compound, space group, system, theory, remark, result, observed
hexagonal NbB2, -, "Pt_Nb, 1 in every 8 substituted", PBEsol, -, lattice constant a 3.086 Å; unit-cell parameter c 3.354 Å; mean distance between the dopant and its 12 nearest neighbours 2.505 Å; relative change in mean atomic volume 1.976 %, -
PtIr2, I4/mmm, "Ni_Pt, 1 in every 9 substituted", SevenNet-0 (machine-learned potential), -, ΔE_sub 0.18 eV, -
Al27CuNi17, R3m, -, LDA, -, average DOS within approximately ±0.4 eV of the Fermi level 0.267 states/eV per atom, -
Hg2Zn2S3Se, Cm, "Bi substituting for Se, 1 in 4", r²SCAN, "doubtful: the moment doesn't fit the electron count, so bands are partly filled on this k-mesh", calculated E_LUMO − E_HOMO 0.000 eV, -
Si4Se3S, C2, -, r²SCAN+rVV10, -, mean S–neighbor distance (2 nearest neighbors) 2.163 Å; mean Se–neighbor distance (2 nearest neighbors) 2.305 Å, -
Mo2V3ZrN6, P3m1, -, PBEsol, -, enthalpy of formation -1.02 eV atom⁻¹, -
Sn2SrRb2Se4, C2/m, "I_Se (7-fold site), 1 in every 12 substituted", r²SCAN, -, net spin magnetic moment per cell 1 Bohr magnetons; max. atomic spin moment ms 0.273 Bohr magnetons, -
chalcopyrite InCuTe2, -, -, HSE06, -, calculated largest gap near EF 1.081 eV; calculated E_LUMO − E_HOMO 1.081 eV, band gap 0.95 eV